UB4 (space group P4/mbm) / r²SCAN / enthalpy of formation -0.6 eV per atom; vs experiment: formation enthalpy = -245.6 kJ/mol, or -0.50909 eV/atom (298 K)
CsCl-type IrLu / HSE / enthalpy of formation -1.0 eV per atom; vs experiment: formation enthalpy = -171 kJ/mol, or -0.886 eV/atom (298 K, high temperature calorimetry)
monoclinic tungsten trioxide (space group P2₁/c, no. 14) / r2SCAN+rVV10, corrected for spin-orbit coupling / enthalpy of formation -2.3 eV per atom; vs experiment: formation enthalpy = -847.9 kJ/mol (298 K)
CaZnOS (space group P63mc) / MS2 / enthalpy of formation -1.9 eV per atom
tetragonal dimolybdenum nitride (space group I4₁/amd, no. 141) / r2SCAN+D4 / enthalpy of formation -0.4 eV per atom; vs experiment: formation enthalpy = -81.9 kJ/mol (at 298 K, by combustion calorimetry)
CdCl2 (space group R-3m) / r²SCAN / enthalpy of formation -1.4 eV per atom; vs experiment: formation enthalpy = -391.5 kJ/mol (298 K)
cubic strontium nitrate (space group Pa3̄, no. 205) / HSEsol / enthalpy of formation -1.2 eV per atom; vs experiment: formation enthalpy = -978.2 kJ/mol, or -1.126 eV/atom (298 K)
Ba3ThSe7 (space group Imm2) / vdW-DF3-opt2 / enthalpy of formation -1.7 eV per atom
bixbyite-type thulium(III) sulfide / r2SCANh / enthalpy of formation -2.4 eV per atom
zirconium tin carbide MAX phase / RPBE / enthalpy of formation -0.8 eV per atom
BaCoF4 (space group Cmc21) / r2SCAN+U / enthalpy of formation -3.3 eV per atom
NaCl-type potassium hydride / PET-MAD (a learned potential that was trained on r2SCAN), at its own relaxed structure and not DFT's / enthalpy of formation -0.3 eV per atom; vs experiment: formation enthalpy = -57.9 kJ/mol (NaCl type, 298 K)
C15 ErPt₂ / SCAN / enthalpy of formation -1.3 eV per atom; vs experiment: formation enthalpy = -323.3 kJ/mol (powder, direct synthesis calorimetry)
Ti2SnC MAX phase (space group P63/mmc) / rVV10 / enthalpy of formation -0.7 eV per atom
wurtzite gallium nitride (space group P6₃mc, no. 186) / r2SCAN+rVV10 / enthalpy of formation -0.7 eV per atom; vs experiment: formation enthalpy = -37.7 kcal/mol, or -0.817 eV/atom (N2 equilibrium pressure)
RbCu2VS4 (space group Ama2) / vdW-DF3-opt2 / enthalpy of formation -0.9 eV per atom
hexagonal Pb₃Y₅ (space group P6₃/mcm, no. 193) / PET-OMATPES (a learned potential that was trained on r2SCAN), at its own relaxed structure and not DFT's / enthalpy of formation -0.8 eV per atom; vs experiment: formation enthalpy = -519 kJ/mol, or -0.672 eV per atom (give or take 0.037, by direct synthesis calorimetry)
tetragonal Cl₃CsIn (space group I4/m, no. 87) / revPBE / enthalpy of formation -1.4 eV per atom
C15 ZrMo2 (space group Fd-3m) / r2SCAN0 / enthalpy of formation -0.1 eV per atom; vs experiment: formation enthalpy = -17.4 kJ/mol (powder, high-temperature direct synthesis calorimetry)
PbCl2-type stannous chloride, on the r2SCAN+rVV10 structure / RPA (remark: from white Sn) / enthalpy of formation -1.1 eV per atom; vs experiment: formation enthalpy = -325.1 kJ/mol, or -1.123 eV/atom (298 K, tabulated standard enthalpy of formation)
orthorhombic BrCsI₂Pb (space group Pnma, no. 62) / vdW-DF-cx / enthalpy of formation -1.1 eV per atom
tetragonal BaLa₂O₅Zn (space group I4/mcm, no. 140) / revPBE / enthalpy of formation -2.6 eV per atom
RhPb (space group P6/mmm) / HSE06+D3 / enthalpy of formation -0.3 eV per atom; vs experiment: formation enthalpy = -33 kJ/mol (high-temperature direct synthesis calorimetry)
Ru2TiGe (space group Fm-3m) / MACE-MPA-0 (a learned potential that was trained on PBE), at its own relaxed structure and not DFT's / enthalpy of formation -0.7 eV per atom